{"compound": "Fe3Sn", "space_group": "P63/mmc, no. 194", "lab value": "net moment 1.7 μB/atom (at 2 K, by SQUID magnetometry, on a single crystal)", "method": "DFT-LDA", "magnetization M [μ_B/atom]": 1.55}
{"compound": "NbRh", "system": "(110) thin film, around 8 angstroms thick, outermost rhodium swapped out for cobalt", "method": "DFT (PBEsol)", "remark": "doubtful", "magnetization M [μ_B/atom]": 0.16}
{"compound": "(001)-oriented Cu2Sb-type Mn2As surface", "system": "12.6 Å slab", "method": "DFT (PBEsol)", "magnetization M [μ_B/atom]": 1.73}
{"compound": "Co2Ni2Cu", "system": "(001) thin film, approximately 12 Å thick, indexed in the ordered unit cell, with Ru on the outermost Co sites", "method": "DFT (PBEsol)", "magnetization M [μ_B/atom]": 0.55}
{"compound": "(001)-oriented FeRu surface", "space_group": "Fd-3m, no. 227", "system": "7.3 Å slab", "method": "r2SCAN+rVV10", "remark": "not the ground state", "magnetization M [μ_B/atom]": 1.42}
{"compound": "MnBi", "space_group": "P63/mmc, no. 194", "lab value": "saturation moment per atom 1.92 μB (NiAs type, low-temperature phase)", "method": "DFT-LDA", "magnetization M [μ_B/atom]": 1.70}
{"compound": "MnFe", "system": "(101) thin film, approx. thickness: 8 Å, orientation: {111} (parent cubic basis), substitution: Pd for outermost Mn", "method": "DFT (PBEsol)", "remark": "doubtful: the cells may be in different spin or electronic states, so their differences needn't come from the stated change", "magnetization M [μ_B/atom]": 0.65}
{"compound": "(111)-oriented Fe3Ge surface", "space_group": "Pm-3m, no. 221", "system": "4.2 Å slab", "method": "DFT-LDA", "magnetization M [μ_B/atom]": 1.82}
{"compound": "(110)-oriented MoCoSi surface", "space_group": "F-43m, no. 216", "system": "7.8 Å slab", "method": "DFT (PBE)", "magnetization M [μ_B/atom]": 0.00}
{"compound": "face-centered cubic Co", "lab value": "saturation moment per atom 1.75 μB (fcc, 0 K)", "method": "DFT (PBE)", "magnetization M [μ_B/atom]": 1.68}
{"compound": "(0001)-oriented MgCuO3 surface", "space_group": "R-3, no. 148", "system": "13.7 Å slab", "method": "r2SCAN meta-GGA", "magnetization M [μ_B/atom]": 0.20}
{"compound": "NaNdS2", "space_group": "R-3m", "system": "(11-20) surface, 4.1 Å film", "method": "DFT (PBE)", "magnetization M [μ_B/atom]": 0.75}
{"compound": "K4MnZnTe4", "space_group": "I222, no. 23", "method": "DFT (PBE)", "magnetization M [μ_B/atom]": 0.50}
{"compound": "Co2NiAl", "space_group": "I4/mmm, no. 139", "method": "DFT (PBEsol)", "magnetization M [μ_B/atom]": 0.73}
{"compound": "CaEu", "space_group": "P-6m2", "system": "(11-20) surface, 11.7 Å film", "method": "r2SCAN meta-GGA", "magnetization M [μ_B/atom]": 4.09}
{"compound": "MgMnGe", "space_group": "P4/nmm, no. 129", "method": "r2SCAN meta-GGA", "magnetization M [μ_B/atom]": 0.87}
{"compound": "(001)-oriented alpha-Fe surface", "system": "5.7 Å slab", "method": "DFT (PBE)", "magnetization M [μ_B/atom]": 2.76}
{"compound": "EuB6", "space_group": "Pm-3m", "system": "(110) surface, 14.6 Å film", "method": "DFT (PBEsol)", "magnetization M [μ_B/atom]": 0.96}
{"compound": "(001)-oriented FeF2 surface", "space_group": "P42/mnm, no. 136", "system": "7.1 Å slab", "method": "DFT (PBE)", "remark": "not the ground state", "magnetization M [μ_B/atom]": 1.33}
{"compound": "Co2PtNi", "space_group": "Cmmm", "method": "DFT (PBEsol)", "magnetization M [μ_B/atom]": 1.11}
{"compound": "Ce2NAs", "system": "(11-20) thin film, approximately 8 Å thick, indexed in the ordered unit cell, with Y on the outermost Ce sites", "method": "r2SCAN meta-GGA", "magnetization M [μ_B/atom]": 0.23}
{"compound": "FeCo3", "space_group": "Pmmm", "system": "(110) surface, 6.0 Å film", "method": "DFT (PBE)", "magnetization M [μ_B/atom]": 1.90}
{"compound": "LiFeVO4", "space_group": "Cmcm, no. 63", "method": "DFT (PBEsol)", "magnetization M [μ_B/atom]": 0.57}
{"compound": "R-MnO2", "method": "DFT (PBEsol)", "remark": "not the ground state", "magnetization M [μ_B/atom]": 1.00}